DFT results

Mg6TeS2Se3 in C2
functional: PET-OMAD-S (machine-learned potential)
cell volume per atom: 25.9 Å³/atom

HgPdRbCsI$_{6}$ in P4/nmm, No. 129
functional: PBE
cell volume per atom: 44.6 Å³/atom

α-Ge
functional: PBE
cell volume per atom: 23.9 Å³/atom
measured: volume = 22.64 Å³/atom (298 K, diffraction)

Li$_{6}$CS in P-6m2, No. 187, -1.5% biaxial strain in the (0001) plane
functional: PBE
cell volume per atom: 12.1 Å³/atom